[PBE+D3(BJ)] rutile germanium dioxide, (100) face, 17.7 Å slab: theoretical smallest direct gap = 1.937 eV [measured: bulk GeO2 (rutile, P42/mnm): band gap 4.68 eV]
[DFT-LDA] Al4AsP3 (P-43m, #215): me* = 0.30 m0
[DFT (PBE)] CdMgSe2 (I-42d, #122), (110) face, 17.0 Å slab: ionization potential = 6.04 eV
[MACE-MPA-0 (machine-learned potential)] B2 MgAu (Pm-3m, #221), neutral Mg vacancy, 32-atom supercell, Au-rich conditions: formation energy = 0.51 eV
[DFT (PBE)] CoIrGeSi (P2_1, #4), (001) face, 9.6 Å slab: electron work function = 4.51 eV
[DFT (PBEsol)] V3TiO8 (Immm, #71), (010) face, 9.7 Å slab (remark: doubtful: it includes the strain energy of another functional's geometry): surface energy σ = 0.67 J/m2
[PBE+D3(BJ)] Ga5InTe6 (Cm, #8), isolated sheet, 1L nanosheet: electron affinity χ = 3.81 eV
[DFT (r2SCAN)] thorium digermanide (ThGe2) (Cmcm, #63), (001) face, 4.0 Å slab: surface energy σ = 1.00 J/m2
[DFT (PBE)] CuAlW2O8 (C2/c): me* = 1.64 m0
[DFT (PBE)] In2TeS (Pmn2_1, #31): directionally averaged hole effective mass (harmonic mean) = 0.691 m0, arithmetic mean of the Voigt and Reuss shear moduli = 11.72 GPa, isotropic Young's modulus in the Voigt–Reuss–Hill (VRH) scheme = 27.95 GPa, ν_VRH = 0.192, polycrystalline longitudinal elastic wave velocity vl = 2.422 km s⁻¹
[DFT (r2SCAN)] gold (Au) (Fm-3m, #225): volume = 17.5 Å³/atom [measured: volume 16.88 Å³/atom (293 K, diffraction)]
[DFT-LDA] ZrHf2C3 (Immm, #71), (001) face, 14.6 Å slab: average DOS within approximately ±0.2 eV of the Fermi level = 0.308 states/eV per atom